First-principles data

Compound	Space group	Theory	Volume [Å³ per atom]	measured
Ag3 Na2 P2 Rb1	C2/m, no. 12	r2SCAN meta-GGA	23.7	-
YbOBr	P4/nmm	r2SCAN+D4	19.8	volume = 19.84 Å³/atom (diffraction)
Te3 Ti1 Zr1	P2₁/m, no. 11	r2SCAN meta-GGA	27.3	-
As2 Sb1 Te6 Tl3	C2/m, no. 12	r2SCAN meta-GGA	32.0	-
Co12 Ta2 W1	I4/m, no. 87	EAM (force field)	12.1	-
Ag2ZnSnS4	I-42m	MACE-MPA-0 (machine-learned potential)	23.6	-
Ag2 F5 Zn1	Cmcm, no. 63	DFT-LDA	14.7	-
Ag1 Cl5 F1 Fr1 Sn1	P1, no. 1	r2SCAN+SOC	31.6	-
Ba1 Cu1 O1 S1	Pmmm, no. 47	SevenNet-0 (machine-learned potential)	20.0	-
ordered Mg₀.₅Cd₀.₅S	P4̄m2, no. 115	rVV10	24.4	-
Bi2 Cs1 K1 Sr2	P4mm, no. 99	HSE06 hybrid DFT	48.7	-
sodium cyanamide	C2/m, no. 12	HSE06 hybrid DFT	13.1	-
B4 Co1 Ni3	Cm, no. 8	optPBE-vdW	8.1	-
As1 Ga1 S1 Zn1	R3m, no. 160	DFT (PBEsol)	21.0	-
InGa4PSb4	R3m	PET-OMat-S (machine-learned potential)	29.4	-
Ga4 In1 N2 P2 Sb1	Imm2, no. 44	r2SCAN meta-GGA	18.4	-